Y2Bi12ScIrO24 (R-3) | r2SCAN | theoretical band gap 2.04 eV
Ba2NF (R-3m) | r2SCAN+rVV10 | theoretical band gap 1.10 eV
Mg2SnTe4(100) (I-4) | r2SCAN+rVV10 | surface energy σ 0.43 J m⁻²
SrLaMgSbO6 (P2_1) | a hybrid's calculation of manganese's light (HSE06 ΔSCF on r2SCAN+U's structure, scaled to measurement) | E_em(Mn²⁺) 1.88 eV
lithium borocarbide (LiBC) (P6_3/mmc) | evGW0 from r2SCAN | minimum vertical QP gap in eigenvalue-only self-consistent GW with fixed W (evGW0) 2.10 eV
TlAgZn2Se4 (I-42m) | r2SCAN | atomic volume 25.8 Å³ per atom
NiCrO2 (P2_1/m) | r2SCAN (remark: the magnetic order is undecided) | maximum on-site magnetic moment 2.39 μB | spontaneous magnetization 0.00 T | magnetic energy difference ΔE = E_other − E_FM (lowest-energy other order) -27 meV per magnetic atom
Ge9O17 (P21) | HSE06 | theoretical minimum direct band gap 2.84 eV
CsRbW3Tc3Sb3Se3 (P2_1/m) | HSE06 | theoretical minimum direct band gap 0.42 eV
SbAsTe3 (R3m) | rev-vdW-DF2 | crystal density 6.33 g/cm^3 | energy above the lowest-energy combination of other phases 7 meV atom⁻¹
weberite-type Y3TaO7 (C222_1), hydrogen at an interstitial site | derived from HSE06, and from the study of a defect (r2SCAN, against HSE06's band edges) | E_form(H⁺) at the H donor level 1.45 eV
La3Dy3Cu2Si2S14(11-21) (P3) | r2SCAN+rVV10 | surface energy σ 0.91 J m⁻²
Si4O7Te (P-62c) | r2SCAN | atomic volume 20.8 Å³ per atom
Mg3Co2O6 (C2/m) | r2SCAN+U | theoretical band gap 2.53 eV
BaMg3Ga2Ge2O10Cl2 (P-1) | HSE06 | theoretical minimum direct band gap 4.47 eV | crystal density 4.29 g/cm^3 | energy above the lowest-energy combination of other phases 171 meV atom⁻¹
thallium trifluoride (TlF3) (Pnma) | r2SCAN | ΔE_f -2.01 eV per atom; vs observed: formation enthalpy = -573.2 kJ/mol, or -1.485 eV/atom (298 K)
LaNiSb2 (P4/nmm) | r2SCAN | atomic volume 24.7 Å³ per atom
NiRhPb3 (Pnma) | r2SCAN | crystal density 11.82 g/cm^3 | energy above the lowest-energy combination of other phases 92 meV atom⁻¹ | energy of cohesion 3.69 eV per atom | D(E_F) 0.45 per eV per atom
Cu4Si4As4SeS3 (Pm), no spin | HSE06 | ΔE_f -0.35 eV per atom
CsVF3 (R-3m) | r2SCAN+U | theoretical minimum direct band gap 3.38 eV
β-NaFeO2-type LGSe(010) | r2SCAN+rVV10 | surface energy σ 0.51 J m⁻²
LuPtB3(010) (Cmcm) | r2SCAN (remark: on (010), O nearest to B, H to Pt) | r2SCAN H2O(g) dissociative chemisorption barrier 0.21 eV
Ca3Y4O9 (C2/c) | a learned potential, on a structure that the potential relaxed and DFT didn't | MLIP-relaxed volume (no DFT relaxation) 14.80 Å³ per atom | ΔE_f with both energy and relaxation from an ML potential instead of DFT -3.586 eV per atom | energy relative to competing phases from a machine-learning potential, on a geometry optimized with the potential but not with DFT 145 meV atom⁻¹
Cs4NiAs2 (R-3m) | r2SCAN | maximum on-site magnetic moment 1.09 μB | spontaneous magnetization 0.00 T | magnetic energy difference ΔE = E_other − E_FM (lowest-energy other order) -6 meV per magnetic atom
Ni2ZnAl(331) (Fm-3m), no spin | r2SCAN | surface energy σ 1.95 J m⁻²
palladium sesquioxide (Pd2O3) (Cmmm) | r2SCAN | ΔE_f -0.51 eV per atom
Mg2Ni3Pt (R-3m), (10-17) surface | r2SCAN | surface energy σ 1.75 J m⁻²
TaGa2Al (P4/mmm) | r2SCAN | crystal density 9.21 g/cm^3 | energy above the lowest-energy combination of other phases 240 meV atom⁻¹ | energy of cohesion 4.36 eV per atom | D(E_F) 0.51 per eV per atom
LaCo2Al9 (Cmc21) | r2SCAN | shear modulus μ 62 GPa | Young's modulus 154 GPa
Ag12RuO4(PO4)3 (F23) | r2SCAN | atomic volume 13.9 Å³ per atom
Li2TaNbO4 (Pmma) | r2SCAN+rVV10 | crystal density 7.76 g/cm^3 | energy above the lowest-energy combination of other phases -3 meV atom⁻¹ | energy of cohesion 6.36 eV per atom
LiSc12(NH)(NH2)5F30 (P1) | HSE06 | theoretical band gap 4.93 eV